Computed values

At the PBEsol level, Cs$_{2}$ReCl$_{6}$ (Fm$\bar{3}$m, no. 225) shows an atomic volume of 29.6 Å^3/atom. As measured, Cs2ReCl6 (Fm-3m) has a volume of 29.96 Å³/atom (diffraction).

At the GW (G₀W₀@PBE) level, rutile HfO$_{2}$ (P4$_{2}$/mnm, no. 136) shows a theoretical bandgap of 5.65 eV. In experiments on HfO2 (phase not stated), the band gap is 5.6 eV.

At the PBEsol level, Pb2ZrTiO6 (Amm2) shows a softest optical mode frequency at q = 0 (negative if unstable) of -57.38 cm-1, a ⟨ε$_{∞}$⟩ of 6.675 and a directionally averaged long-wavelength refractive index of 2.584. Measurements on PbZr0.5Ti0.5O3 (alloy, P4mm) find a refractive index of 2.54 (film, ellipsometry at 633 nm). Measurements on PbZr0.5Ti0.5O3 (perovskite, P4mm) find an electronic permittivity of 5.64 (film, spectroscopic ellipsometry).

According to PBE, SnHfTe2Se2 (C2) (uniaxial ε_[100] = +1.5%, ε_⊥ = 0) has a theoretical minimum direct energy gap of 0.427 eV.

At the revPBE level, TaWS$_{4}$ (P$\bar{6}$m2, no. 187) (remark: doubtful: it includes the strain energy of another functional's geometry) shows a ΔE$_{f}$ of -0.81 eV per atom.

According to rev-vdW-DF2, ordered W$_{0.5}$Mo$_{0.5}$SeTe (P$\bar{6}$m2, no. 187) has a unit cell dimension a of 3.412 angstrom, a lattice constant c of 13.61 angstrom, a crystallographic density D$_{x}$ of 8.382 g/cc, a mean nearest-neighbour distance of 2.640 angstrom, a distance from tellurium to the closest atom in its first coordination shell of 2.711 angstrom and a longest center-to-vertex distance in the Te coordination polyhedron of 2.711 angstrom.

At the HSEsol level, Sr$_{2}$AlMnO$_{5}$F (Pmmm, no. 47) (remark: not the ground state) shows a net magnetization of 0.30 μB/atom.

According to PBE, VSbO$_{5}$ (Amm2, no. 38) (remark: doubtful) has a directional harmonic mean hole mass ⟨1/m$_{h}$*⟩⁻¹ of 2.602 m_0.

According to r2SCAN+rVV10, Ga$_{3}$B$_{3}$N$_{5}$As (P3m1, no. 156) has a unit cell dimension a of 2.807 angstrom, a lattice constant c of 17.67 angstrom, a crystallographic density D$_{x}$ of 5.325 g/cc, a mean nearest-neighbour distance of 1.719 angstrom, a distance from nitrogen to the closest atom in its first coordination shell of 1.507 angstrom and a longest center-to-vertex distance in the N coordination polyhedron of 1.708 angstrom.

According to WC, rhombohedral YOF (R$\bar{3}$m, no. 166) (initialized in the R$\bar{3}$m phase) (remark: doubtful: it includes the strain energy of another functional's geometry) has a ΔE$_{f}$ of -3.96 eV per atom. Measurements on it find a formation enthalpy of -1235 kJ/mol (powder, 298 K, oxide melt drop solution calorimetry).

At the PBE level, TiSiC2 (P63mc) shows a ΔE$_{f}$ of -0.13 eV per atom.

According to HSE06@PBE, AlN (+1% equibiaxial strain in (0001), other strain components zero) has a theoretical bandgap of 5.29 eV. In experiments on unstrained AlN (hexagonal, P63mc), the band gap is 6.0 eV.